Computed values

With r²SCAN, we obtain for bismuth iridate pyrochlore a net moment of 0.00 μB per atom. Calculations on palladium(II) selenide (PdSe) in No. 131 with the learned potential PET-MAD, at its own relaxed structure and not DFT's yield a volume in a learned potential, at its own relaxed structure of 21.72 Å³ per atom, a formation energy in a learned potential, at its own relaxed structures of -0.367 eV per atom and an energy above rivals in a learned potential, at its own relaxed structures of 21 meV per atom. Experimentally, PdSe (P42/mbc) has a volume of 19.50 Å³/atom (153 K, diffraction). Calculations on V12Cu3Ga5N4 in R3 with r²SCAN yield a density of 7.28 g/cm³, an energy above competing phases of -62 meV/atom, a cohesive energy of 4.94 eV/atom and a states at Fermi level of 0.43 per eV per atom. With r²SCAN, we obtain for Sr2Gd2O5 in Cmcm a density of 6.59 g/cm³, an energy above competing phases of 33 meV/atom and a cohesive energy of 6.23 eV/atom. With r²SCAN, we obtain for Co2Hf2NbN5 in Cm a largest atomic moment of 1.90 μB, a magnetisation of 0.00 T and a lead of parallel spins over the best other order of -45 meV per magnetic atom. With r²SCAN, we obtain for LaAl₄Si₃ in No. 187 a calculated band gap of 0.00 eV. With r²SCAN, we obtain for the (001) TaFeC surface in No. 123 a work function of 4.00 eV. With r²SCAN+rVV10, we obtain for Ta₃SiBi₂ in No. 5 a net moment of 0.00 μB per atom.